Computed values

mBJ run on SnSiO4 [F-43m, cubic] finished: mean electron mass = 0.56 m_e
PET-OMat-S (machine-learned potential) run on FeV [Pm-3m, cubic], -1.5% biaxial strain in the (001) plane finished: volume = 12 Å³/atom; vs experiment: unstrained FeV (Pm-3m): volume 12.32 Å³/atom (diffraction)
HSE06@PBE run on Hg5CdTe6 [C2, monoclinic] finished: calculated band gap = 0.9 eV
r²SCAN run on wurtzite gallium nitride [P63mc, hexagonal] (remark: without LO-TO splitting) finished: top optical phonon = 697 cm-1; vs experiment: highest zone-centre phonon 692 cm⁻¹ (300 K, inelastic x-ray scattering)
MACE-MPA-0 (machine-learned potential) run on NiRuGeSi [Pm, monoclinic], -2% biaxial strain in the (001) plane finished: volume = 13 Å³/atom
GGA-PBEsol run on Pb3SSe2 [P-3m1, trigonal] finished: bulk modulus = 56 GPa
LDA run on Al2RhRu [Pm, monoclinic] finished: density of states within about 0.4 eV of the Fermi level = 0.348 states/eV per atom
r²SCAN run on B2NP [P-3m1] (remark: doubtful: it includes the strain energy of another functional's geometry) finished: energy of formation = -0.2 eV/atom
GGA-PBEsol run on Os2Si3 (osmium sesquisilicide) [Pbcn, orthorhombic], +3% biaxial strain in the (001) plane, other dimensions held finished: mean electron mass = 0.77 m_e
r²SCAN+rVV10 run on NaLaW2O8 (sodium lanthanum tungstate) [I-4, tetragonal], +2% uniaxial strain along [001] finished: mean electron mass = 1.77 m_e
r²SCAN run on YbNaS2 [R-3m, rhombohedral] finished: lattice constant a = 3.893 Å, lattice constant c = 19.77 Å, density = 4.996 g/cm³, mean distance to the nearest neighbour = 2.741 Å, shortest distance from Na to its first shell of neighbours = 2.886 Å, longest distance from Na to its first shell of neighbours = 2.886 Å; vs experiment: a = 3.904 Å (tabulated as the in-plane octahedron edge)
LDA run on rhombohedral barium titanate, -1.6% biaxial strain in the (0001) plane finished: volume = 12 Å³/atom; vs experiment: unstrained BaTiO3 (R3m): volume 12.83 Å³/atom (diffraction)
MACE-MPA-0 (machine-learned potential) run on BiHg2Br [P3m1, trigonal] finished: energy of formation = -0.1 eV/atom
PET-OMat-S (machine-learned potential) run on MoVTiN3 [P3m1, trigonal], at 2 GPa finished: volume = 9 Å³/atom
GGA-PBE run on KYZn6P5 [I4mm] finished: density = 4.430 g/cm³, mean distance to the nearest neighbour = 2.571 Å, lattice constant a = 3.913 Å, lattice constant c = 33.06 Å, mean distance from the K site to its 20 nearest neighbours = 3.764 Å
GGA-PBEsol run on Sn2NiAu [P-31m, trigonal] (remark: doubtful) finished: density of states within about 0.4 eV of the Fermi level = 0.445 states/eV per atom
GGA-PBEsol run on Al5P4As [Imm2], -1% uniaxial strain along [100] (remark: doubtful) finished: mean electronic relative permittivity = 8.568, long-wavelength refractive index (mean over directions) = 2.927
HSE06 run on ZrSeTe, ultrathin sheet finished: calculated band gap = 1.1 eV
GGA-PBE run on zinc-blende cadmium sulfide, +1.5% biaxial strain in the (111) plane (remark: doubtful) finished: mean electronic relative permittivity = 6.445, long-wavelength refractive index (mean over directions) = 2.539; vs experiment: unstrained CdS (hawleyite, F-43m): refractive index 2.5 (at 589 nm); unstrained CdS (zincblende, F-43m): electronic permittivity 5.27
SCAN run on CrTaCN [Pmm2, orthorhombic] (remark: doubtful: it includes the strain energy of another functional's geometry) finished: energy of formation = -0.5 eV/atom
BLYP run on hexagonal InNi2 [P63/mmc, hexagonal], at 8 GPa (remark: doubtful: the average over energy may be far from the value at the Fermi level itself, and can even change the other way) finished: density of states within about 0.2 eV of the Fermi level = 0.600 states/eV per atom
TPSS run on CuAu-ordered Ga2AsSb finished: volume = 26 Å³/atom
PBE+D3(BJ) run on SrSeS [Cc, monoclinic] finished: volume = 27 Å³/atom
LAK run on MoSSe, sheet, +3% biaxial strain in its plane (remark: doubtful) finished: electron affinity = 4.4 eV